compound; symmetry; experiment; method; atomic volume [Å^3/atom]
TbLi3As2; P-3m1; -; r2SCAN; 17.5
Al4CdP4Se; I-4; -; r2SCAN; 21.9
Cu2MgSiS4; Pmn21; volume = 18.83 Å³/atom (293 K, diffraction); HSE06; 19.0
MoVZr; Imma; -; r2SCAN; 17.4
IrSc3O; Cmcm; -; r2SCAN; 16.1
ZnPtTeO6; P-31c; -; r2SCAN+rVV10; 11.2
orthorhombic MnGdO3; -; volume = 11.59 Å³/atom (diffraction); r2SCAN+U; 11.7
rock-salt KCl; Fm-3m; volume = 30.94 Å³/atom (diffraction); r2SCAN; 31.1
SnNi2O4; Fd-3m; -; r2SCAN+U; 11.2
NbTa2Ti2C5; R3m; -; r2SCAN; 10.8
wolframite-type InVO4; P2/c; InVO4 (Cmcm): volume = 13.53 Å³/atom (diffraction); r2SCAN; 11.0
Sn3Se3S; P2_1/m; -; r2SCAN; 30.5